{"compound": "Tl2MgO4", "space_group": "P4122", "method": "HSE06", "net magnetization [μB per atom]": 0.00}
{"compound": "In2Ti3TeO12", "space_group": "P2, No. 3", "method": "r2SCAN", "net magnetization [μB per atom]": 0.00}
{"compound": "Cs2MgSn3Ge", "space_group": "R3m, No. 160", "method": "r2SCAN", "net magnetization [μB per atom]": 0.00}
{"compound": "SmCuO3", "space_group": "Pnma, No. 62", "method": "r2SCAN", "remark": "4f moments left out", "maximum atomic magnetic moment μ_max [μ_B]": 0.75, "saturation magnetization [T]": 0.00, "lowest energy among non-FM spin configurations, referenced to FM [meV per magnetic atom]": -125}
{"compound": "MnWF6", "space_group": "R-3, No. 148", "method": "r²SCAN+U", "net magnetization [μB per atom]": 0.38}
{"compound": "NaY2NbO6", "space_group": "R3, No. 146", "method": "r²SCANh", "calculated electronic band gap [eV]": 5.45}
{"compound": "wurtzite-kesterite Ag2ZnSiS4", "method": "r2SCAN", "V/N [Å³ per atom]": 20.9}
{"compound": "KMnCl3 (potassium manganese trichloride)", "space_group": "P6322, No. 182", "method": "r²SCAN+U", "formation energy [eV per atom]": -1.88, "experimental value": "KMnCl3 (phase not stated): formation enthalpy -223.4 kcal/mol (298 K, solution calorimetry)"}
{"compound": "SrAs3 (strontium triarsenide)", "space_group": "C2/m, No. 12", "method": "r2SCAN", "D_calc [g/cc]": 5.09, "energy relative to competing phases [meV per atom]": -40, "crystal binding energy relative to isolated atoms [eV per atom]": 3.33, "DOS(EF) [per eV per atom]": 0.05}
{"compound": "Cr2SiO5", "space_group": "I41/amd, No. 141", "method": "r2SCAN", "maximum atomic magnetic moment μ_max [μ_B]": 2.37, "saturation magnetization [T]": 0.00, "lowest energy among non-FM spin configurations, referenced to FM [meV per magnetic atom]": -95}
{"compound": "MnFeCl4", "space_group": "P21212", "method": "a study of an altermagnet's splitting in HSE06 (with r²SCAN+U's k-mesh correction)", "remark": "from a coarse k-mesh", "mean altermagnetic spin-splitting energy calculated with the HSE06 hybrid functional [eV]": 0.065}
{"compound": "TlLaSe2", "space_group": "I41/amd, No. 141", "method": "HSEsol", "calculated electronic band gap [eV]": 1.06}
{"compound": "Ag2PdCl6", "space_group": "P-31m, No. 162", "method": "HSE06", "calculated minimum direct band gap [eV]": 1.32}
{"compound": "half-Heusler LiMgSb", "space_group": "F-43m, No. 216", "method": "r²SCAN+rVV10", "formation energy [eV per atom]": -0.47}
{"compound": "Cs2NaAcI6", "space_group": "P21/c, No. 14", "method": "HSE06", "calculated electronic band gap [eV]": 4.45}
{"compound": "TiAuGa", "space_group": "P63/mmc, No. 194", "method": "r2SCAN", "D_calc [g/cc]": 10.59, "energy relative to competing phases [meV per atom]": 9, "crystal binding energy relative to isolated atoms [eV per atom]": 4.12, "DOS(EF) [per eV per atom]": 0.53}
{"compound": "CrTiF5", "space_group": "C2/c, No. 15", "method": "r2SCAN", "V/N [Å³ per atom]": 13.8}
{"compound": "KCuCl3 (potassium trichloridocuprate(II))", "space_group": "Cmcm, No. 63", "method": "r²SCAN+rVV10", "V/N [Å³ per atom]": 27.2, "experimental value": "KCuCl3 (P21/c): volume 24.06 Å³/atom (diffraction)"}
{"compound": "chalcopyrite silver gallium disulfide", "space_group": "I-42d, No. 122", "method": "r²SCAN+rVV10", "D_calc [g/cc]": 4.73, "energy relative to competing phases [meV per atom]": -61, "crystal binding energy relative to isolated atoms [eV per atom]": 3.71, "experimental value": "density 4.72 g/cm³ (chalcopyrite, X-ray)"}
{"compound": "Cu3Mn4ZrO12", "space_group": "Im-3, No. 204", "method": "r2SCAN", "V/N [Å³ per atom]": 9.5}
{"compound": "KBi2CuS4", "space_group": "Cmcm, No. 63", "method": "r²SCAN+rVV10", "D_calc [g/cc]": 5.60, "energy relative to competing phases [meV per atom]": 3, "crystal binding energy relative to isolated atoms [eV per atom]": 3.47}
{"compound": "UCu2P2", "space_group": "P-3m1, No. 164", "method": "r2SCAN", "V/N [Å³ per atom]": 16.9}
{"compound": "Ba2CaTeO6", "space_group": "Fm-3m, No. 225", "method": "PBE", "formation energy [eV per atom]": -2.36}
{"compound": "MnOF", "space_group": "P41212", "system": "transition: Curie", "method": "r²SCAN+U fit to orders, Monte Carlo", "Curie temperature TC by total-energy mapping [K]": 132}
{"compound": "Pd2Au7In3", "space_group": "P4/mmm, No. 123", "method": "r2SCAN", "modulus of rigidity [GPa]": 32, "modulus of elasticity in tension [GPa]": 88}
{"compound": "Fe3SnSb2", "space_group": "Cmmm, No. 65", "method": "PBEsol", "formation energy [eV per atom]": 0.04}
{"compound": "Rb2MgMnF6", "space_group": "P4/mmm, No. 123", "method": "r²SCAN+U", "maximum atomic magnetic moment μ_max [μ_B]": 4.22, "saturation magnetization [T]": 0.00, "lowest energy among non-FM spin configurations, referenced to FM [meV per magnetic atom]": -10.9}
{"compound": "LuPtHg", "space_group": "P63/mmc, No. 194", "method": "r2SCAN", "D_calc [g/cc]": 15.35, "energy relative to competing phases [meV per atom]": 165, "crystal binding energy relative to isolated atoms [eV per atom]": 4.25, "DOS(EF) [per eV per atom]": 0.66}
{"compound": "B33 ZrPd", "method": "r2SCAN", "formation energy [eV per atom]": -0.68, "experimental value": "ZrPd (Cm): formation enthalpy -122.6 kJ/mol, or -0.6353 eV/atom (high-temperature mixing calorimetry at 1400 K)"}
{"compound": "HfTi2Ta6P", "space_group": "Cmcm", "method": "the learned potential PET-MAD, at its own relaxed structure and not DFT's", "equilibrium volume predicted by a machine-learned interatomic potential [Å³ per atom]": 17.45, "formation energy E_f from a purely MLIP-based relaxation [eV per atom]": -0.362, "ML-potential energy above competing phases at the potential's own optimised structure [meV per atom]": 6}
{"compound": "Y2ScO3Cl3", "space_group": "Cmme", "method": "r²SCAN+D4", "formation energy [eV per atom]": -3.40}
{"compound": "KGd2CuS4", "space_group": "Cmcm", "method": "r2SCAN", "formation energy [eV per atom]": -1.90}